Computed values

We ran DFT (PBE) on Ga5P2As2Sb (space group Cm) ((001) biaxial strain, ε = -1.5%) and found that its calculated E_g (direct) is 0.653 eV. We ran HSE06 hybrid DFT on GaBN2 (space group Pmm2) and found that its calculated E_g (direct) is 3.683 eV. When ordered W0.5Mo0.5O3 (space group P2_1) (applied [100]–[010] shear of +1.12%) is calculated with HSE06@PBE, the calculated E_g (direct) is 2.949 eV. We ran PBE+U on ordered Ge0.25Si0.75O2 (space group C2/m) (at the lattice parameters of SnSi3O8) and found that its calculated E_g (direct) is 2.296 eV. When SnF2 (space group Fm-3m) is calculated with HSE06@PBE, the calculated E_g (direct) is 4.604 eV. We ran PBE0@PBE on Cd2ZnS2Se (space group I-4m2) ((001) biaxial strain, ε = +1%) and found that its calculated E_g (direct) is 2.735 eV. When Al3As2Sb (space group I-4m2) is calculated with DFT (PBE), the calculated E_g (direct) is 1.204 eV. We ran HSE06 hybrid DFT on zincblende cuprous chloride (uniaxial strain ε = -2% along [001]) and found that its calculated E_g (direct) is 2.425 eV. Measurements on unstrained CuCl (F-43m) find a band gap of 3.3 eV (at the zone centre). We ran r2SCAN meta-GGA on HfP2S6 (space group Fdd2) and found that its calculated E_g (direct) is 2.750 eV. We ran DFT (PBEsol) on Ba2ScTaO6 (space group P4/mmm) (uniaxially strained by +1.5% along [100], zero transverse strain) and found that its calculated E_g (direct) is 1.161 eV. In experiments on unstrained Ba2ScTaO6 (Fm-3m), the band gap is 4.66 eV (powder, diffuse reflectance). We ran HSEsol on Mg3Sb2 (space group P-3m1) (-0.75% biaxial strain in the (0001) plane) and found that its calculated E_g (direct) is 1.850 eV. We ran HSE06@PBE on MoSeTe (space group P-6m2) and found that its calculated E_g (direct) is 0.981 eV. We ran LAK on A-type Lu2O3 (space group P-3m1) and found that its calculated E_g (direct) is 4.462 eV. In experiments on Lu2O3 (Ia-3), the band gap is 5.5 eV. When monoclinic zirconium dioxide (space group P2_1/c) is calculated with vdW-DF-C09, the calculated E_g (direct) is 3.683 eV. In the lab, it shows a smallest direct gap of 5.3 eV (monoclinic, electron energy loss spectroscopy). When ordered Cd0.5Zn0.5O (space group P3m1) (-2.25% biaxial (0001) strain at constant perpendicular cell length) is calculated with HSE06 hybrid DFT, the calculated E_g (direct) is 1.465 eV. When stannous oxide (space group Pmn2_1) is calculated with HSE06 hybrid DFT, the calculated E_g (direct) is 2.809 eV. When SnO (P4/nmm) is measured, the smallest direct gap is 2.27 eV. When h-BN (space group P63/mmc) (+3.6% uniaxial strain along [1-100]) is calculated with GFN1-xTB (tight binding), the calculated E_g (direct) is 3.227 eV. Measurements on BN (hexagonal (h-BN), P63/mmc) find a smallest direct gap of 6.45 eV (film, doped, 300 K, photocurrent excitation spectroscopy). When NaAgClBr (space group R3m) (+1.5% biaxial (0001) strain at constant perpendicular cell length) is calculated with DFT (PBEsol), the calculated E_g (direct) is 2.142 eV. When ScGaAlN3 (space group P3m1) (+3.6% shear strain between [1-100] and [11-20]) is calculated with DFT (PBE), the calculated E_g (direct) is 1.781 eV. When ScYO3 (space group P6_3/mmc) is calculated with PBE0, the calculated E_g (direct) is 5.681 eV. We ran DFT (PBE) on In2GaAlS6 (space group P-6m2) (remark: doubtful: the gap is so narrow that the bands may be crossed or inverted) and found that its calculated E_g (direct) is 0.111 eV. When 1T-tin(IV) sulfide (+3% biaxial (0001) strain at constant perpendicular cell length) is calculated with GW (G0W0 from PBE), the calculated E_g (direct) is 1.966 eV. As measured, unstrained SnS2 (P-3m1) has a smallest direct gap of 2.88 eV (optical measurement). When ordered In0.25Ga0.75S (space group P3m1) (uniaxially strained by +3% along [1-100], zero transverse strain) is calculated with HSE06@PBE, the calculated E_g (direct) is 1.714 eV. When In3AlO6 (space group R3) (+1.6% biaxial strain in the (0001) plane) is calculated with DFT (PBEsol), the calculated E_g (direct) is 1.679 eV.